First-principles data

PBEsol+DMFT run on GdNi4In (space group F-43m) (remark: 4f levels left out) finished: calculated energy gap = 0.00 eV
hybrid DFT (HSE06) run on Pd9Ni2S (space group P4/mmm, tetragonal) finished: calculated energy gap = 0.00 eV
mBEEF run on Sn4Cd2S3Te3 (space group P3m1, trigonal), fixed Sn4Ge2S3Te3 cell finished: calculated energy gap = 0.00 eV
DFT (PBEsol) run on Ru3NiAl4 (space group Cmmm, orthorhombic), uniaxially strained by -0.8% along [001] finished: calculated energy gap = 0.00 eV
HSE06+D3 run on C26H34N4 (space group P-1, triclinic), at a pressure of 3 GPa finished: calculated energy gap = 2.17 eV
hybrid DFT (HSE06) run on CaZnBiSb (space group I4/mmm, tetragonal), +0.5% equibiaxial strain in (100) finished: calculated energy gap = 0.00 eV
mTASK run on CsAuBr2 (space group P4/nmm, tetragonal) finished: calculated energy gap = 1.60 eV
RS-DDH run on Ag2CuF4 (space group Cmce, orthorhombic), +1% equibiaxial strain in (001) finished: calculated energy gap = 3.50 eV
optB88-vdW run on Ti4CoCu8Al3 (space group P4/mmm, tetragonal), at a pressure of 12 GPa finished: calculated energy gap = 0.00 eV
SCAN run on In (space group Pm-3n, cubic) finished: calculated energy gap = 0.00 eV [expt.: In (I4/mmm): band gap 0 eV (a metal, no gap)]
TASK run on SrIr2O6 (space group P-31m, trigonal) finished: calculated energy gap = 0.00 eV
BEEF-vdW run on C12H16Cl2AuN4O2 (space group P-1), at 4 GPa finished: calculated energy gap = 0.00 eV
rMS-RPBEl run on CdHg3S4 (space group Pmm2, orthorhombic) (remark: doubtful: the gap is so narrow that the bands may be crossed or inverted) finished: calculated energy gap = 0.08 eV
SCAN0 run on CuPS3 (space group P4_2/mnm, tetragonal) finished: calculated energy gap = 2.99 eV [expt.: band gap 2.2 eV (298 K, UV-vis diffuse reflectance)]
B3LYP run on ScBiS3 (space group R3c, rhombohedral), +2% equibiaxial strain in (0001) finished: calculated energy gap = 2.94 eV
MS-PBEl run on 1T-VTe2 (space group P-3m1, trigonal), spins antiparallel between neighbouring (0001) planes finished: calculated energy gap = 0.00 eV
optPBE-vdW run on Lu9ZnGa2 (space group Cmmm), on the lattice of Y9ZnGa2 finished: calculated energy gap = 0.00 eV
GW (G0W0@PBEsol) run on Li6TaBiO8 (space group Fmm2, orthorhombic), ε = -3% along [010], all other strain components zero finished: calculated energy gap = 4.37 eV
hybrid DFT (HSE06) run on Hf5Cd4Al (space group P4/mmm, tetragonal), +0.5% equibiaxial strain in (001) finished: calculated energy gap = 0.00 eV
hybrid DFT (HSE06) run on scheelite-type BaWO4 finished: calculated energy gap = 6.34 eV
HSE06+D3(BJ) run on CI3F3Sn (space group C2/m, monoclinic) finished: calculated energy gap = 2.64 eV
r2SCAN+D3(BJ) run on InSiS3 (space group P-31m, trigonal), ε = +3% along [1-100], all other strain components zero finished: calculated energy gap = 1.49 eV
HSEsol run on ZnSc2HfO6 (space group P-6m2, hexagonal) finished: calculated energy gap = 1.05 eV
DFT (PBEsol) run on In3B2PAs4 (space group Imm2, orthorhombic) finished: calculated energy gap = 0.00 eV
hybrid DFT (HSE06) run on Ca2FeMoO6 (space group I4/m, tetragonal), fixed Sr2FeMoO6 cell (remark: doubtful) finished: calculated energy gap = 0.00 eV
BEEF-vdW run on CaSn4Se5 (space group R-3m, rhombohedral), sheared by +3.6% between the [0001] and [11-20] axes finished: calculated energy gap = 0.21 eV
DFT (r2SCAN) run on Cd2Ga2Sn3 (space group P-1, triclinic) finished: calculated energy gap = 0.00 eV
DFT (r2SCAN) run on Ta3Cr2 (space group I4/mmm, tetragonal) finished: calculated energy gap = 0.00 eV
hybrid DFT (HSE06) run on SrPtCu4 (space group P-6m2, hexagonal) finished: calculated energy gap = 0.00 eV
mTASK run on Ag3CuS2 (space group I41/a), +0.8% biaxial strain in the (001) plane finished: calculated energy gap = 1.80 eV [expt.: unstrained Ag3CuS2 (room-temperature tetragonal, I41/amd): band gap 1.05 eV (powder, 300 K, diffuse reflectance)]
TM run on Ti2MnIr2PdAl2 (space group P-4m2, tetragonal), (001) in-plane biaxial strain of +2.4%, no out-of-plane cell relaxation finished: calculated energy gap = 0.00 eV
rMS-RPBEl run on Ba2Ga3Al4Ge (space group P-4m2), +4.5% biaxial strain in the (001) plane, other dimensions held finished: calculated energy gap = 0.00 eV